Simulation summary

compound; space group; system; theory; remark; result; experiment
Bi2Te3; -; 2D sheet; HSE06@PBE; -; calculated smallest direct gap 1.771 eV; -
chalcopyrite CuAlTe2; -; +1.2% [110] uniaxial strain; SevenNet-l3i5 (machine-learned potential); -; lowest optical phonon at the zone centre (negative if imaginary) 57.51 cm⁻¹; -
InAlAsSb; Pmm2; on the lattice of InGaAsSb; PET-OMAD-S (machine-learned potential); -; bulk modulus 53 GPa; -
Cu3Au-type TaIr3; -; -; r2SCAN+rVV10; -; "density of states within about 0.2 eV of the Fermi level 0.303 states/eV per atom; mean Fermi velocity 6.776 10⁵ m/s; shear modulus (Hill average) 235.7 GPa; Young's modulus (Hill average) 580.6 GPa; elastic constant C11 598.4 GPa; elastic constant C12 241.7 GPa"; -
ordered Cd0.25Zn0.75S; Pm; under biaxial strain of -1.6% in the (100) plane; Stillinger-Weber (force field); -; "energy relative to the unstrained cell 4.814 meV/atom; mean in-plane stress, positive in tension -2.310 GPa"; -
Sn4GeS3Te2; R3m; -; PET-OMat-S (machine-learned potential); -; formation energy -0.29 eV/atom; -
BiAlPAs; P3m1; -; DFT-r2SCAN; -; volume 27.7 Å³/atom; -
Pb2ZrTiO6; P4/mmm; at 5 GPa, started as Cmmm; DFT-HSE06; -; calculated band gap 3.35 eV; -
TaNb3S8; P2/m; -; PBE+D3(BJ); -; volume 18.9 Å³/atom; -
AlB5P6; Amm2; P = 4 GPa; PBE+D3(BJ); -; "lattice constant a 6.268 Å; lattice constant b 3.247 Å; lattice constant c 17.41 Å; density 2.502 g/cm³; mean distance to the nearest neighbour 1.868 Å; shortest distance from B to its first shell of neighbours 1.772 Å"; -
ordered In0.25Ga0.75P; P-4m2; -; GFN1-xTB (tight binding); -; volume 23.2 Å³/atom; -
TaWMo2Se8; Pmm2; -; GFN1-xTB (tight binding); -; density of states within about 0.4 eV of the Fermi level 0.310 states/eV per atom; -
Hf3Si3N8; R3; uniaxial strain ∥ [1-100]: +1.5%, transverse dimensions constant; DFT-PBEsol; -; "mean distance to the nearest neighbour 1.805 Å; shortest distance from Hf to its first shell of neighbours 1.961 Å; longest distance from Hf to its first shell of neighbours 2.202 Å"; -
Sn2CSiO8; C2; -; DFT-PBE; -; mean electron effective mass 0.56 m_e; -
Al2Hf2O7; C2/m; -; DFT (LDA); -; calculated smallest direct gap 3.562 eV; -
rock-salt PbTe; Fm-3m; -1% uniaxial strain along [001]; HSE06@PBE; -; calculated band gap 1.12 eV; unstrained PbTe (rock salt, Fm-3m): band gap = 0.19 eV (4 K, earlier experiment)
ordered MoS0.5Se1.5; P3m1; under biaxial strain of +1% in the (0001) plane; rev-vdW-DF2; -; "energy relative to the unstrained cell 2.533 meV/atom; mean in-plane stress, positive in tension 2.175 GPa"; -
AgCd2GaS4; Pmn21; -; DFT (LDA); doubtful: it includes the strain energy of another functional's geometry; formation energy -0.63 eV/atom; -
Pb6SnS7; R-3; -3% uniaxial strain along [11-20], other dimensions held; DFT-HSE06; -; calculated band gap 0.20 eV; -
Cd5ZnS6; R3; under biaxial strain of -1% in the (0001) plane; DFT-PBEsol; -; volume 23.5 Å³/atom; -
Ni5AuZn6; Pmmm; -; AM05; -; density of states within about 0.4 eV of the Fermi level 0.347 states/eV per atom; -
ordered ZrSe1.2Te0.8; P3m1; -; rev-vdW-DF2; -; volume 27.0 Å³/atom; -
MnTi2O4 spinel; -; +0.5% [110] uniaxial strain; CHGNet 0.3.0 (machine-learned potential); -; volume 11.5 Å³/atom; -
defect chalcopyrite CdGa2Se4; I-4; under biaxial strain of -1.5% in the (001) plane, other dimensions fixed; revTPSS; -; mean electron effective mass 0.15 m_e; unstrained CdGa2Se4 (I-4): electron mass = 0.14 m_e (single crystal, 13 K, analysis of measured exciton spectra)
Na6CO; P-6m2; -; DFT-PBE; -; "lattice constant a 4.638 Å; lattice constant c 7.930 Å; density 1.865 g/cm³; mean distance to the nearest neighbour 2.543 Å"; -
alpha-BiB3O6; -; -; DFT-PBE; -; "lattice constant a 6.885 Å; lattice constant c 6.697 Å; density 4.513 g/cm³; mean distance to the nearest neighbour 1.457 Å; β of the conventional cell 105.1 °; shortest distance from B to its first shell of neighbours 1.345 Å"; a = 7.12, b = 4.995, c = 6.508 Å (four-circle X-ray diffraction, on the paper's own axes), density = 5.033 g/cm³ (α, single crystal)
WTaS4; P-3m1; -; PBE+D3(BJ); -; "density of states within about 0.4 eV of the Fermi level 0.315 states/eV per atom; shear modulus (Hill average) 37.71 GPa; Young's modulus (Hill average) 94.14 GPa; elastic constant C11 222.8 GPa; elastic constant C12 62.92 GPa; elastic constant C13 7.71 GPa"; -
Cs4ZnCl6; Im-3m; -; DFT-PBE; -; elastic constant C44 7.61 GPa; -
ZrPtSi; F-43m; under biaxial strain of -1% in the (001) plane; GW (G0W0@LDA); -; calculated smallest direct gap 2.468 eV; -
Bi4Se3; R-3m; -; DFT-PBE; -; formation energy -0.28 eV/atom; -
fluorite-type SnO2; -; constrained to the ZrO2 lattice; DFT (LDA); -; "mean distance to the nearest neighbour 2.180 Å; mean distance from the Sn site to its 8 nearest neighbours 2.180 Å"; -
PtNi3SiGe3; Pm; -; DFT-r2SCAN; -; formation energy -0.36 eV/atom; -